First-principles data

We ran HSE06 on the Ga4CoRh3(110) surface in P4/mmm, tetragonal (6.3 Å thick film) and found that its computed band gap is 0.00 eV. When the Hg4CdSe2Te3(11-20) surface in R3m, rhombohedral (6.8 Å thick film) is calculated with PBEsol, the computed band gap is 0.80 eV. We ran HSE06 on the (010) surface of In2AlAs2Sb in Cm (8.6 Å film) and found that its computed band gap is 1.61 eV. We ran r²SCAN on the Bi2Na5Cs(11-20) surface in P3m1, trigonal (13.6 Å thick film) (remark: doubtful: the gap is so narrow that the bands may be crossed or inverted) and found that its computed band gap is 0.11 eV. When TcKO3 in P21/m, monoclinic is calculated with HISS, the computed band gap is 3.45 eV. We ran PBEsol on a (010) film of Sc3Ta2NbC6 (about 14 Å thick ({11-20} on the underlying hexagonal axes), with Zr for the outermost Sc) and found that its computed band gap is 0.00 eV. When HgZnCd3STe4 in P1 is calculated with HSE06, the computed band gap is 1.34 eV. When the KClF2(11-20) surface in R-3m, rhombohedral (6.5 Å thick film) is calculated with HSEsol, the computed band gap is 5.14 eV. When a (11-20)-oriented film of Al3GaP3As (roughly 10 angstroms thick, using the ordered phase's crystallographic axes, outermost arsenic atoms replaced by antimony) is calculated with HSE06, the computed band gap is 2.20 eV. When the NiPd2Te2(010) surface in Ibam, orthorhombic (16.9 Å thick film) is calculated with HSE06, the computed band gap is 0.00 eV. We ran HSE06 on a (010) film of AlCu (about 8 Å thick (on the ordered crystal's own axes)) and found that its computed band gap is 0.00 eV. We ran HSE06 on the Nb3Ta10(010) surface in P-1, triclinic (16.2 Å thick film) and found that its computed band gap is 0.00 eV. When the (100) surface of Ag4Cu3 in I4mm (7.1 Å film) is calculated with HISS, the computed band gap is 0.00 eV. When the (100) surface of Rh2AgGa2 in P4/mbm (14.2 Å film) is calculated with HSE06, the computed band gap is 0.00 eV. We ran HSE06 on the SnPd2Sc(10-10) surface in P63/mmc, hexagonal (7.7 Å thick film) and found that its computed band gap is 0.00 eV. Experiment gives bulk SnPd2Sc (Fm-3m) a band gap of 0 eV (a metal, no gap). We ran PBEsol on Mg3ZnGa2P2N8 in P1 and found that its computed band gap is 2.46 eV. When KFr3Br2Cl2 in Cmmm, orthorhombic is calculated with PBEsol, the computed band gap is 3.91 eV. We ran r²SCAN+rVV10 on a 2D slab of GaNi5Se2 in I4/mmm, tetragonal (1-layer-thick film) and found that its computed band gap is 0.00 eV. We ran HISS on CdAg2GeSe3Te in Cm, monoclinic and found that its computed band gap is 1.05 eV. When a 2D slab of SnTaS4 in C2/m, monoclinic (5L) is calculated with rVV10, the computed band gap is 0.00 eV. When HgMgAs in P-1, triclinic is calculated with HISS+SOC, the computed band gap is 0.00 eV. When RhIr2Fe in I4/mmm, tetragonal is calculated with HSE03, the computed band gap is 0.00 eV. When the Cu2Ti(010) surface in Cmcm, orthorhombic (11.3 Å thick film) is calculated with SCAN+rVV10, the computed band gap is 0.00 eV. We ran PBEsol+DMFT on the CrLaSe3(010) surface in Pnma, orthorhombic (3.9 Å thick film) and found that its computed band gap is 0.00 eV. When the Ni2IrLa(11-20) surface in R3m, rhombohedral (6.3 Å thick film) is calculated with HSE06, the computed band gap is 0.00 eV. We ran HSEsol on RhRu3 in Imm2, orthorhombic and found that its computed band gap is 0.00 eV. When the CuMgAs(10-10) surface in P63mc, hexagonal (7.1 Å thick film) is calculated with r²SCAN, the computed band gap is 0.25 eV. When the (11-20) surface of ScAuIn in P-6m2 (11.6 Å film) is calculated with HISS, the computed band gap is 0.00 eV. We ran EV93 on the ZnCo4(110) surface in I4/m, tetragonal (11.8 Å thick film) and found that its computed band gap is 0.00 eV. When Mo3WSe4Te4 in Cm, monoclinic is calculated with HSE06+D3, the computed band gap is 1.24 eV. We ran HISS on the PdSbF6(001) surface in Fm-3m, cubic (8.3 Å thick film) and found that its computed band gap is 0.00 eV. When the AlRbSbH(11-20) surface in R3m, rhombohedral (4.4 Å thick film) is calculated with sX-LDA, the computed band gap is 1.96 eV.